First-principles data

At the GGA-PBE level, InGaAl2P4 (space group P-4m2, tetragonal) (superlattice period 2 + 2) shows a hole effective mass (harmonic mean over directions) of 0.277 mₑ.
At the LDA level, a sheet of niobium(IV) sulfide (NbS2) (parallel-stacked bilayer, S on top of S) shows a mean density of states in a window of roughly ±0.2 eV centred on EF of 0.833 states/eV per atom.
At the PET-OMAD-S+D3(BJ) (machine-learned potential) level, HfSeS (space group P3m1, trigonal) (superlattice period 1 + 1) shows a compression modulus of 45 GPa.
According to GGA-PBEsol, ZrNbCN (space group R3m, rhombohedral) has a V/N of 11.5 Å3/atom.
At the GGA-PBEsol level, In3AlAs4 (space group Cm, monoclinic) shows an average bond length from As to its 4 closest atoms of 2.592 Å.
At the GGA-PBEsol level, Zr2Ti2NbWN6 (space group P3m1, trigonal) (superlattice period 2 + 2) shows a mean density of states in a window of roughly ±0.4 eV centred on EF of 0.425 states/eV per atom.
In the lab, Ge2SSe (alloy, Pnma) shows a band gap of 1.38 eV (polarised absorption and photoreflectance). According to LDA, Ge2SSe (space group Cm, monoclinic) has a calculated band gap of 0.29 eV.
According to rev-vdW-DF2, TaMoSe2S2 (space group P-6m2) (2 + 2 superlattice) has a V/N of 19.9 Å3/atom.
According to PBE+D3(BJ), MoVS2TeSe (space group P3m1, trigonal) (superlattice period 2 + 2) has a formation energy of -0.73 eV per atom.
According to r²SCAN, Si3Ge3Sn2 (space group Pc) (2 + 2 superlattice) has a V/N of 24.6 Å3/atom.
At the r²SCAN level, AlGaB4N6 (space group Pm) (2 + 2 superlattice) shows a ρ_calc of 4.117 g/cm3, a mean nearest-neighbour distance of 1.592 Å, a lattice constant a of 6.829 Å, a b of 2.765 Å, a c lattice constant of 9.570 Å and a cell angle beta (conventional cell) of 90.02 deg.
According to EAM (force field), Ni6FePt (space group Fm-3m) (1 + 1 superlattice) has a V/N of 11.1 Å3/atom.
According to r²SCAN, FeCoPt (space group I4mm, tetragonal) has a mean density of states in a window of roughly ±0.4 eV centred on EF of 0.714 states/eV per atom, a degree of spin polarisation around EF of -60.35 % and a maximum spin magnetic moment on a single atom of 3.047 Bohr magnetons.
At the GGA-PBEsol level, ZnSiS3 (space group Cc, monoclinic) (remark: doubtful) shows a hole effective mass (harmonic mean over directions) of 1.418 mₑ.
At the GGA-PBEsol level, InBAl2Sb2P2 (space group Pmm2, orthorhombic) shows a formation energy of 0.02 eV per atom.
When Li2AgSb (F-43m) is measured, the volume is 17.83 Å³/atom (diffraction). At the PET-OMat-S (machine-learned potential) level, Li2AgSb (space group F-43m, cubic) shows a V/N of 18.5 Å3/atom.
According to GGA-PBEsol, Co2AgCuSn4 (space group P2/m, monoclinic) has a formation energy of -0.04 eV per atom.
According to RPBE+D3, a sheet of dibismuth tritelluride (Bi2Te3) (parallel-stacked bilayer, Te on top of Te) has an adhesion energy between the two layers of 0.159 J m⁻².
At the HSE level, a sheet of tungsten(IV) sulfide (WS2) (two stacked monolayers, same orientation, sulfur over hollow sites) shows an ionization potential (IP) of 5.87 eV.
At the GGA-PBE level, TiTaMo2 (space group C2/m) shows a V/N of 16.5 Å3/atom.
At the GGA-PBEsol level, InBN2 (space group P3m1) shows a ρ_calc of 6.142 g/cm3, a mean nearest-neighbour distance of 1.702 Å, a lattice constant a of 3.040 Å, a c lattice constant of 5.189 Å and an average bond length from In to its 4 closest atoms of 2.077 Å.
At the GGA-PBEsol level, cubic caesium lead bromide (space group Pm-3m, cubic) shows a calculated band gap of 1.36 eV.
According to PET-OMat-S (machine-learned potential), Zr2NiPtGe2 (space group P-4m2, tetragonal) (superlattice period 1 + 1) has a compression modulus of 140 GPa.
In the lab, Li2MgGeO4 (orthorhombic Pmn2_1, Pmn21) shows a band gap of 5.47 eV (powder, 300 K, diffuse reflectance spectroscopy). According to mBJ, lithium magnesium germanate (Li2MgGeO4) (space group C2/m, monoclinic) has a calculated band gap of 5.58 eV.
According to GGA-PBE, Ga3P2As (space group P-4m2) has a formation energy of -0.39 eV per atom.
At the r²SCAN level, ThZn2 (space group P6/mmm, hexagonal) shows a mean density of states in a window of roughly ±0.4 eV centred on EF of 0.893 states/eV per atom.
According to rSCAN, A15 Nb3Pt (space group Pm-3n, cubic) (remark: doubtful: it includes the strain energy of another functional's geometry) has a formation energy of -0.43 eV per atom.
In the lab, WN (phase not stated) shows a formation enthalpy of -24 kJ/mol. According to GGA-PBE, WN (space group P63/mmc) has a formation energy of -0.17 eV per atom.
In experiments on NaSbSe2 (Fm-3m), the band gap is 1.3 eV (298 K, approximate). At the LDA level, NaSbSe2 (space group Pmmn, orthorhombic) shows a calculated band gap of 0.16 eV.
According to r2SCAN+D3(BJ), strontium dihydride (SrH2) (space group Fm-3m, cubic) has a Hill shear modulus of 26.95 GPa, a Young's modulus (Voigt–Reuss–Hill average) of 65.40 GPa, an elastic tensor component C11 of 75.13 GPa, an elastic tensor component C12 of 19.49 GPa, an elastic tensor component C44 of 26.38 GPa and a νH of 0.213.
At the GLLB-SC level, a sheet of SnSSe (two layers, turned 180°, Se over S) shows a calculated band gap of 1.52 eV.
At the LDA level, a sheet of cadmium dibromide (CdBr2) shows an electron affinity χ of 3.98 eV.